{"formula": "K2Mg2AsSb", "sg": "P4mm", "xc": "DFT-LDA", "calculated Eg^dir [eV]": 1.120}
{"formula": "Ga5P4Sb", "sg": "Imm2", "xc": "r2SCANh", "calculated Eg^dir [eV]": 1.566}
{"formula": "Sc2InGaO6", "sg": "P-3m1", "case": "at 1.5 GPa", "xc": "GW (G0W0 from PBEsol)", "calculated Eg^dir [eV]": 3.633}
{"formula": "InGaS3", "sg": "Cmc2_1", "case": "+1.5% biaxial strain in the (010) plane, other dimensions held", "measured": "unstrained InGaS3 (P61): band gap 2.73 eV (imaging spectroscopic ellipsometry)", "xc": "HSE06+D3", "calculated Eg^dir [eV]": 2.835, "elastic strain energy [meV/atom]": 4.318, "mean biaxial stress (tension positive) [GPa]": 2.088}
{"formula": "BaB2SiS6", "sg": "P1", "xc": "HLE17", "calculated Eg^dir [eV]": 3.862}
{"formula": "LaHfSbO6", "sg": "P312", "xc": "DD-r2SCANH+SOC", "calculated Eg^dir [eV]": 6.465}
{"formula": "Fr3CsBr4I4", "sg": "Amm2", "xc": "DFT (PBEsol)", "calculated Eg^dir [eV]": 1.511}
{"formula": "CaPb2TeO6", "sg": "C2/m", "xc": "r2SCAN meta-GGA", "calculated Eg^dir [eV]": 3.101}
{"formula": "WAlO4", "sg": "C2/m", "case": "-2% biaxial strain in the (001) plane", "xc": "HSE06 hybrid DFT", "calculated Eg^dir [eV]": 2.349, "elastic strain energy [meV/atom]": 11.26, "mean biaxial stress (tension positive) [GPa]": -9.226}
{"formula": "MgGeO3", "sg": "P2_1/m", "case": "+3.6% biaxial strain in the (001) plane, other dimensions held", "measured": "unstrained MgGeO3 (Pbca): optical gap 5.68 eV (polycrystal, 295 K, diffuse reflectance)", "xc": "rVV10", "calculated Eg^dir [eV]": 2.584}
{"formula": "bismuthinite (Bi2S3)", "sg": "Pnma", "case": "+1.2% shear strain between [010] and [100]", "measured": "Bi2S3 (Pnma): smallest direct gap 1.7 eV (electrodeposited film)", "xc": "HSE06+D3", "remark": "doubtful: the k-points may have missed a band edge, or a crossing of bands", "calculated Eg^dir [eV]": 2.145}
{"formula": "2H-WS2", "measured": "smallest direct gap 2.0 eV (300 K, A exciton transition energy, exciton binding not added)", "xc": "SOGGA11", "calculated Eg^dir [eV]": 1.788}
{"formula": "CsLi2BiBr6", "sg": "R-3", "case": "+1% biaxial strain in the (10-10) plane, other dimensions held", "xc": "MS1", "calculated Eg^dir [eV]": 3.733}
{"formula": "Rb3CuI2", "sg": "Immm", "xc": "HLE17", "calculated Eg^dir [eV]": 2.782}
{"formula": "Cl", "sg": "Fmmm", "case": "at 2 GPa", "xc": "HISS", "calculated Eg^dir [eV]": 2.953}
{"formula": "Cd4SSe2Te", "sg": "Amm2", "xc": "M05-2X", "calculated Eg^dir [eV]": 3.374}
{"formula": "Cu2CdSiSTe2Se", "sg": "Cm", "xc": "DFT-LDA", "calculated Eg^dir [eV]": 0.293}
{"formula": "foordite SnNb2O6", "xc": "HSE06 hybrid DFT", "calculated Eg^dir [eV]": 2.803}
{"formula": "CdHgZn2S4", "sg": "P-42m", "case": "+5.4% shear strain between [110] and [001]", "xc": "DFT-LDA", "calculated Eg^dir [eV]": 0.683}
{"formula": "Zn5S4Te", "sg": "P3m1", "case": "-2% uniaxial strain along [1-100]", "xc": "HSE12s", "calculated Eg^dir [eV]": 0.989, "elastic strain energy [meV/atom]": 2.385, "uniaxial stress (tension positive) [GPa]": -1.750}
{"formula": "Be3ZnS3Se", "sg": "R3m", "xc": "SOGGA11-X", "calculated Eg^dir [eV]": 5.852}
{"formula": "ZrGe2O6", "sg": "P-31m", "xc": "r2SCANh", "calculated Eg^dir [eV]": 5.240}
{"formula": "HfSSe", "sg": "P2_1/m", "xc": "r2SCAN+SOC", "calculated Eg^dir [eV]": 1.103}
{"formula": "RuAsP", "sg": "Pmn2_1", "case": "+3% biaxial strain in the (001) plane, other dimensions held", "xc": "HSE06 hybrid DFT", "calculated Eg^dir [eV]": 1.444}
{"formula": "Ca3Sr3As4P2", "sg": "P-62m", "xc": "HISS", "calculated Eg^dir [eV]": 1.929}
{"formula": "Al5AsSb4", "sg": "R3m", "case": "at 2 GPa", "xc": "mBEEF", "calculated Eg^dir [eV]": 1.007}
{"formula": "orthorhombic Sb2Se3", "sg": "Pnma", "case": "-1% biaxial strain in the (010) plane", "measured": "unstrained Sb2Se3 (orthorhombic, Pnma): smallest direct gap 1.17 eV (298 K)", "xc": "sX-LDA", "calculated Eg^dir [eV]": 1.143}
{"formula": "BSe", "sg": "R-3m", "case": "+2% biaxial strain in the (0001) plane, other dimensions held", "xc": "DFT-LDA", "calculated Eg^dir [eV]": 2.665}
{"formula": "Mg2STe", "sg": "I-42d", "xc": "r2SCAN meta-GGA", "calculated Eg^dir [eV]": 3.118}
{"formula": "Te", "sg": "P3_121", "case": "+1% uniaxial strain along [0001], other dimensions held", "measured": "unstrained Te (P3121): band gap 0.33 eV (298 K)", "xc": "r2SCAN meta-GGA", "calculated Eg^dir [eV]": 0.533}
{"formula": "Li2CdSnS4", "sg": "I-42m", "measured": "Li2CdSnS4 (orthorhombic, Pmn21): band gap 3.26 eV", "xc": "rMGGAC", "calculated Eg^dir [eV]": 2.950}
{"formula": "GaAl5P6", "sg": "C222", "xc": "M08-HX", "calculated Eg^dir [eV]": 4.149}